PBEsol+DMFT gives VCr2GaB4 (#47) a max. long-lived d moment (PM state) of 0.310 Bohr magnetons, a maximum equal-time d-shell moment of 1.921 Bohr magnetons and a quasiparticle mass renormalisation of 1.316.
DFT-LDA predicts that L12 ZrIr3 (#221) (external pressure of 2 GPa) has an elastic constant C44 of 233.5 GPa, a Poisson's ratio (Voigt–Reuss–Hill average) of 0.269, a longitudinal acoustic velocity (polycrystalline average) of 5.469 km s⁻¹, an aggregate shear-wave velocity V_S of 3.075 km s⁻¹ and a Debye temperature derived from elastic moduli of 414.4 K.
HSE12 gives HfNb2Cr2N5 (#44) a maximum local spin moment of 2.841 Bohr magnetons.
GGA-PBEsol predicts that ZnTe (#194) has a V/N of 28.1 A^3/atom. In experiments on ZnTe (F-43m), the volume is 28.22 Å³/atom (diffraction).